Calculated properties

Ge (germanium) / Tersoff (force field) / volume: 22.6 Å³/atom; vs measured: volume 22.64 Å³/atom (298 K, diffraction)
Sn3SiGe4 (P-43m) / GFN1-xTB (tight binding) / volume: 26.7 Å³/atom
tetragonal thallium monoselenide / r²SCAN / volume: 29.4 Å³/atom; vs measured: volume 28.02 Å³/atom (diffraction)
SnSi<sub>2</sub> (Imma) / PET-MAD-S 1.6 (machine-learned potential) / volume: 24.6 Å³/atom
TaSnS<sub>4</sub> (P2/m) / rev-vdW-DF2 / volume: 22.0 Å³/atom
PtCu (C2/m) / GGA-PBEsol / volume: 13.3 Å³/atom
omega-Zr (P6/mmm) / PET-MAD-S 1.6 (machine-learned potential) / volume: 23.2 Å³/atom; vs measured: Zr (Im-3m): volume 23.72 Å³/atom (diffraction)
ordered Al<sub>0.5</sub>Ga<sub>0.5</sub>As (P3m1) / GFN1-xTB (tight binding) / volume: 22.8 Å³/atom
ordered In<sub>1.5</sub>Ga<sub>0.5</sub>O<sub>3</sub> (R3) / GGA-PBE / volume: 12.6 Å³/atom
TiCl<sub>4</sub> (tetrachlorotitanium) (P2/c) / PBE+D3(BJ) / volume: 24.8 Å³/atom; vs measured: TiCl4 (P21/c): volume 29.62 Å³/atom (150 K, diffraction)
SnWS2Se2 (P-6m2) / r2SCAN+rVV10 / volume: 21.3 Å³/atom
LaN (lanthanum mononitride) (Fm-3m) / DFT-LDA / volume: 17.7 Å³/atom; vs measured: volume 18.50 Å³/atom (diffraction)
LaRhGe<sub>3</sub> (I4mm) / MACE-MPA-0 (machine-learned potential) / volume: 20.3 Å³/atom
ZnSc<sub>2</sub>O<sub>4</sub> (Fd-3m) / MACE-MPA-0+D3(BJ) (machine-learned potential) / volume: 12.0 Å³/atom
ScHf<sub>5</sub> (P-62m) / SevenNet-l3i5 (machine-learned potential) / volume: 22.7 Å³/atom
rocksalt vanadium(IV) carbide (Fm-3m) / r²SCAN / volume: 8.9 Å³/atom; vs measured: volume 9.14 Å³/atom (diffraction)